Simulation summary

At the DFT-PBE level, InGaAl4Sb6 (P3m1) shows a min. optical phonon freq. at Γ (imag. as negative) of 27.07 cm^-1.
According to SevenNet-0+D3(BJ) (machine-learned potential), ordered Mg₀.₅Zn₀.₅Al₂O₄ (F4̄3m) has a min. optical phonon freq. at Γ (imag. as negative) of 192.3 cm^-1.
At the DFT-PBE level, ordered Sc₀.₅Al₀.₅N (P4/mmm) (remark: doubtful) shows a min. optical phonon freq. at Γ (imag. as negative) of 137.2 cm^-1 and a one-third of the trace of the high-frequency dielectric tensor of 9.293.
At the rigid-ion Morse (force field) level, SnSi₂O₆ (C2) (uniaxial strain ∥ [100]: -1.5%) shows a min. optical phonon freq. at Γ (imag. as negative) of 112.8 cm^-1.
At the DFT-PBEsol level, ordered ZnS₀.₅Se₀.₅ (P3m1) ((0001) in-plane biaxial strain of +2.4%) shows a min. optical phonon freq. at Γ (imag. as negative) of 40.19 cm^-1, a one-third of the trace of the high-frequency dielectric tensor of 6.778 and a directionally averaged long-wavelength refractive index of 2.603.
At the DFT-PBE level, ordered In₀.₅Ga₀.₅P₀.₅Sb₀.₅ (Pmm2) (using the InGaAsSb cell parameters) shows a min. optical phonon freq. at Γ (imag. as negative) of 61.30 cm^-1.
According to GFN1-xTB (tight binding), W2SSe3 (P-6m2) has a min. optical phonon freq. at Γ (imag. as negative) of 15.71 cm^-1.
At the MACE-MPA-0 (machine-learned potential) level, Mo₉PtTiCu (P4mm) shows a min. optical phonon freq. at Γ (imag. as negative) of 37.33 cm^-1.
According to DFT-r2SCAN, ordered MgS₀.₅Se₀.₂₅Te₀.₂₅ (P3m1) has a min. optical phonon freq. at Γ (imag. as negative) of 39.44 cm^-1.
At the DFT-PBEsol level, cristobalite-type boron orthophosphate (I4̄) shows a min. optical phonon freq. at Γ (imag. as negative) of 222.9 cm^-1, a one-third of the trace of the high-frequency dielectric tensor of 2.634, a directionally averaged long-wavelength refractive index of 1.623 and an optical anisotropy Δn (ne − no) of 0.007. In the lab, it shows an electronic permittivity of 2.7 (tetragonal I-4, single crystal, in the basal plane, 300 K, FTIR reflectivity), a refractive index of 1.597 (high-cristobalite type, at 589 nm, mean index) and a size of the birefringence of 0.0056 (at 589 nm).
According to optB88-vdW, ordered AlAs₀.₅Sb₀.₅ (R3m) has a min. optical phonon freq. at Γ (imag. as negative) of 62.11 cm^-1.
At the PET-OMAD-S (machine-learned potential) level, R8 elemental silicon (at a pressure of 5 GPa) shows a min. optical phonon freq. at Γ (imag. as negative) of 30.25 cm^-1.
According to DFT-PBE, HfSnO₄ (Cmmm) (uniaxial strain ∥ [100]: +2%) has a min. optical phonon freq. at Γ (imag. as negative) of 114.6 cm^-1 and a one-third of the trace of the high-frequency dielectric tensor of 4.553.
At the PET-OMat-S (machine-learned potential) level, Fe2Co3Ni3 (P4mm) shows a min. optical phonon freq. at Γ (imag. as negative) of 148.6 cm^-1.
According to GFN1-xTB (tight binding), TaWMo2S8 (P3m1) has a min. optical phonon freq. at Γ (imag. as negative) of 13.69 cm^-1.
According to DFT-PBE, PbSrHfSnO6 (Pmmm) (at 12 GPa) has a min. optical phonon freq. at Γ (imag. as negative) of -170.8 cm^-1.
According to DFT-PBE, ordered ZnSn₀.₅Ge₀.₅O₃ (R3) has a min. optical phonon freq. at Γ (imag. as negative) of 106.8 cm^-1.
According to PET-OMat-S (machine-learned potential), ordered AlP₀.₅Sb₀.₅ (P4̄m2) (uniaxial strain ∥ [100]: +2.4%) has a min. optical phonon freq. at Γ (imag. as negative) of 96.89 cm^-1.
According to DFT-PBEsol, Sr₂NbTiO₆ (P4/mmm) has a min. optical phonon freq. at Γ (imag. as negative) of 87.01 cm^-1.
At the SevenNet-l3i5 (machine-learned potential) level, Fe₂Pt₃Co₃ (P4mm) shows a min. optical phonon freq. at Γ (imag. as negative) of 77.39 cm^-1.
At the DFT-PBEsol level, ordered Sc₀.₅Al₀.₅BN₂ (P3m1) shows a min. optical phonon freq. at Γ (imag. as negative) of -46.83 cm^-1, a one-third of the trace of the high-frequency dielectric tensor of 6.491 and a directionally averaged long-wavelength refractive index of 2.548.
According to PBE+D3(BJ), TiSnS4 (P-3m1) has a min. optical phonon freq. at Γ (imag. as negative) of 32.21 cm^-1.
According to DFT-PBE, zinc-blende beryllium monoxide ((111) in-plane biaxial strain of +0.8%) has a min. optical phonon freq. at Γ (imag. as negative) of 672.0 cm^-1 and a one-third of the trace of the high-frequency dielectric tensor of 3.111. Measurements on unstrained BeO (P63mc) find an electronic permittivity of 3 (optical dielectric constant).
According to PET-OMat-S (machine-learned potential), Ni₂ZnC (Fm3̄m) has a min. optical phonon freq. at Γ (imag. as negative) of -282.2 cm^-1.